Computed values

| Compound | Space group | System | Theory | Remark | Result | lab value |
|---|---|---|---|---|---|---|
| SnSi3 | Cm | -1.5% (001) biaxial strain | DFT-PBEsol | - | lowest optical phonon at the zone centre (negative if imaginary) 47.27 cm⁻¹ | - |
| Zr3MnO | Pm-3m | -3% uniaxial strain along [110], other dimensions held | DFT-PBEsol | - | net magnetic moment 0.5 μB/atom | - |
| Ca2SeTe | R3m | - | DFT-PBEsol | - | volume 28 Å³/atom | - |
| Sc2InGaN4 | P4mm | - | BEEF-vdW | - | formation energy -0.8 eV/atom | - |
| CdZn4Te5 | P3m1 | +2% (0001) biaxial strain | DFT (r2SCAN) | without LO-TO splitting | highest zone-center phonon frequency 196 cm-1 | - |
| NaBrF2 | P6_3/mmc | at a pressure of 12 GPa | PET-OMAD-S (machine-learned potential) | - | lowest optical phonon at the zone centre (negative if imaginary) -83.17 cm⁻¹ | - |
| BeCuAgGeTe4 | I-4 | - | r²SCAN+SOC | - | formation energy -0.1 eV/atom | - |
| In3AlAs3Sb | Pm | - | PET-MAD-S 1.6 (machine-learned potential) | - | volume 29 Å³/atom | - |
| BaSr2BPO3 | P6_3mc | - | PBEsol+D3(BJ) | doubtful: it includes the strain energy of another functional's geometry | energy of mixing from Sr3BPO3 and Ba3BPO3 in the P63/mmc structure -5.668 meV/atom | - |
| Y2Co2RhSn | C2/m | - | PET-OMat-S (machine-learned potential) | - | volume 18 Å³/atom | - |
| CuC2N3 | Cmcm | - | HSE06+D3 | - | calculated band gap 3.9 eV | - |
| MgScTiCSn | Pmmm | - | hybrid DFT (HSE06) | - | formation energy -0.5 eV/atom | - |
| HfPtCu4 | F-43m | - | sX-LDA | - | density of states within about 0.2 eV of the Fermi level 0.301 states/eV per atom | - |
| K2MgH3F | Immm | - | HSE06+BSE | - | binding energy of the lowest direct exciton 0.850 eV; energy of the lowest bright exciton 4.167 eV; refractive index at 589 nm with excitons 1.889 | - |
| L10 VIr | - | -0.5% (100) biaxial strain | DFT-PBEsol | - | volume 13 Å³/atom | unstrained VIr (P4/mmm): volume 13.79 Å³/atom (diffraction) |
| PtNiGeSi | Pmm2 | - | SevenNet-0 (machine-learned potential) | - | bulk modulus 194 GPa | - |